Calculated properties

Formula  Space group  Case  Method  Remark  Result  expt.
cubic Rb2Se  -  -  MACE-MPA-0 (machine-learned potential)  -  ΔH_f -1.08 eV atom⁻¹  -
orthorhombic BrCl5CsRbSn  Imm2  -  TPSS  doubtful: it includes the strain energy of another functional's geometry  enthalpy of mixing ΔH_mix from the F-43m end members CsRbSnBr6 and CsRbSnCl6 1.817 meV per atom  -
2H-S2W  -  two-dimensional crystal, N = 3 layers  BLYP  -  ionization potential 5.01 eV  S2W (R3m): ionisation energy 5.74 eV (film, 1 layer)
trigonal MoSeTe  P-3m1  -  HSE06@PBE  -  theoretical VBM–CBM gap 0.90 eV  -
trigonal Ge2PbSi  P3m1  neutral antisite Si on the Ge sublattice (next to 1 Pb and 3 Si), supercell size: 32 atoms, reference: pure elements  r2SCAN  -  ΔE_f 0.20 eV  -
tetragonal GeSiW (110) surface  I4mm  4.6-Å-thick slab  PET-MAD-S 1.6 (machine-learned potential)  -  surface energy σ 1.91 J m⁻²  -
trigonal strontium calcium fluoride Sr2CaF6 (11-20) surface  P-3m1  7.9-Å-thick slab  HSE06@PBE  -  theoretical lowest direct bandgap 7.611 eV  -
C40 Si2V (0001) surface  P6222  10.6-Å-thick slab  PBEsol  -  mean nearest-neighbour distance 2.467 Å; z_max − z_min of the slab's atomic positions 8.537 Å; minimum interatomic distance 2.424 Å  -